Calculated properties

r²SCAN run on BeAl2B2 [Cmmm] finished: formation energy = 0.1 eV/atom
r2SCAN+rVV10 run on Mg3HfBe2B26 [P-1] finished: formation energy = -0.1 eV/atom
r2SCAN+U run on Cu3Ga2IrO6 [C2/m] finished: formation energy = -1.3 eV/atom
r²SCAN run on Be3Ga2Si6O18 [C222] finished: formation energy = -2.8 eV/atom
r2SCAN+rVV10 run on chalcopyrite ZnSnAs2 finished: formation energy = -0.2 eV/atom; vs lab value: formation enthalpy = -58.6 kJ/mol, or -0.152 eV/atom
r²SCAN run on YThSi2 [P2_1/m] finished: formation energy = -0.8 eV/atom
r2SCAN+rVV10 run on ZnPdF6 [R-3] finished: formation energy = -1.9 eV/atom
r2SCAN+rVV10 run on YSbSe2 [R-3m] finished: formation energy = -1.2 eV/atom
r²SCAN run on IrGe2 [P2/m] finished: formation energy = -0.2 eV/atom
r²SCAN run on FeCo4Al3 [Im-3m] finished: formation energy = -0.4 eV/atom
r²SCAN run on Ba8LaZn3Ta6O27 [P-31m] finished: formation energy = -3.1 eV/atom
r2SCANh run on Cu16Zn8Ge7RuS32 [P-4] finished: formation energy = -0.6 eV/atom
r²SCAN run on YIrO5 [C2/c] finished: formation energy = -1.7 eV/atom
r2SCAN+rVV10 run on Al2AsSCl [Pmm2] finished: formation energy = -0.9 eV/atom
r²SCAN run on LaNb2N4 [Cmcm] finished: formation energy = -1.4 eV/atom
r²SCAN run on Rb2BaAu4 [I-42d] finished: formation energy = -0.4 eV/atom
r²SCAN run on Ni4Zn6Si2H [Fd-3m] finished: formation energy = -0.2 eV/atom
r²SCAN run on Ti2(CN2)N2 [I4/mmm] finished: formation energy = -1.1 eV/atom
r2SCAN+D4 run on Lu4Hf3S12 [C2/m] finished: formation energy = -2.0 eV/atom
r2SCANh run on Ag23PbCdO4(PO4)7 [P1] finished: formation energy = -1.2 eV/atom
r²SCAN run on YGa2 [P6/mmm] finished: formation energy = -0.8 eV/atom; vs lab value: formation enthalpy = -204.3 kJ/mol, or -0.7058 eV/atom (powder, high-temperature direct synthesis calorimetry)
r²SCAN run on Sc2MoN4 [Pnma] finished: formation energy = -1.4 eV/atom
r2SCAN+rVV10 run on Sc11Te12Se6 [C2/m] finished: formation energy = -1.5 eV/atom
PBE0 run on Ba23Sr6CuO30 [P1] finished: formation energy = -2.5 eV/atom